| formula | symmetry | case | functional | remark | result |
|---|---|---|---|---|---|
| FeCo₃Al₂(110) surface | #123 | - | DFT-r2SCAN | - | E_surf 2.36 J m⁻² |
| ZrVTc2 | Fm-3m | - | DFT-r2SCAN | - | formation energy per atom -0.33 eV per atom |
| Ti₂CN | #166 | dilute solid solution of chromium | DFT-r2SCAN | - | solution energy of Cr 0.34 eV; enthalpy of solution of Cr at saturation 0.34 eV; Cr-induced volume change per dopant atom -1.5 Å^3 |
| Zr₄Al₃(0001) surface | #191 | - | DFT-r2SCAN | - | E_surf 2.06 J m⁻² |
| Ba₇Ca₂Mn₃Nb₂O₂₀ | #166 | - | r2SCAN+U | - | maximum local magnetic moment 2.57 μB; saturation magnetization 0.00 T; energy change from FM to the most stable non-FM ordering -17 meV per magnetic atom |
| monoclinic copper germanium sulfide | - | H interstitial (Hᵢ) | r2SCAN, against HSE06's band edges | - | donor ionization energy 0.25 eV; deepest defect energy level (above the VBM or below the CBM, whichever is closer) 0.25 eV; acceptor charge transition level referenced to the VBM 0.95 eV; H⁺ interstitial formation energy at the valence band edge 1.06 eV |
| Sc₅SbTe₅(010) surface | #12 | - | r2SCAN+rVV10 | - | electron work function 3.79 eV |
| SrNi₅As₃(010) surface | #63 | NM calculation | DFT-r2SCAN | - | electron work function 3.75 eV |
| CaNiAl2 | Cmcm | interstitial He | DFT-r2SCAN | in a cell of 16 atoms | binding energy of an extra helium atom to the host lattice -1.45 eV; change in cell volume induced by one extra helium atom 8.5 Å^3 |
| Ti₄GeSi₇ | #24 | - | DFT-r2SCAN | - | bulk modulus B_0 146 GPa |
| BaMg₂GaSi(103) surface | #107 | - | DFT-r2SCAN | on the MgSi side of (103), next to Ba, Ga and Si | r2SCAN energy of H₂ fragments coadsorbed on neighboring sites -0.66 eV |
| BaPtBi | P-6m2 | - | r2SCAN+rVV10 | - | shear modulus of elasticity 20 GPa; modulus of elasticity 54 GPa |
| Ta₂NbPt₃ | #51 | - | DFT-r2SCAN | - | net magnetic moment μ 0.00 μ_B/atom |
| Ca3Co16AlO32 | C2 | - | r2SCAN+U | - | shear modulus of elasticity 64 GPa; modulus of elasticity 162 GPa |
| K5Br4Cl | I4/m | - | r2SCAN+rVV10 | - | shear modulus of elasticity 9 GPa; modulus of elasticity 24 GPa |
| La₃CdAlS₇ | #173 | - | DFT-HSE06 | - | calculated band gap 3.36 eV |
| GeSiSe₄ | #82 | - | DFT-r2SCAN | - | mass density 4.22 g/cm^3; energy relative to competing phases 7 meV per atom; cohesive energy 3.52 eV per atom |
| K₃AuTe | #63 | - | DFT-r2SCAN | - | net magnetic moment μ 0.00 μ_B/atom |
| K2TlGdI6 | P21/c | - | PBEsol ΔSCF, scaled to measurement | - | estimated energy of the first Ce³⁺ 4f–5d absorption band 3.36 eV |
| Mg₈V₅O₁₆ | #2 | - | DFT-r2SCAN | - | maximum local magnetic moment 1.58 μB; saturation magnetization 0.00 T; energy change from FM to the most stable non-FM ordering -9 meV per magnetic atom |
| Y₄HfN₅ | #71 | - | DFT (LDA) | - | formation energy per atom -2.09 eV per atom |
| Ag₃Au₄(015) surface | #71 | - | DFT-r2SCAN | - | E_surf 0.97 J m⁻² |
| V₃Ru₄Si(101̄0) surface | #166 | - | DFT-r2SCAN | - | electron work function 4.23 eV |
| B₂S₂O₉ | #5 | - | DFT-HSE06 | - | calculated band gap 9.10 eV |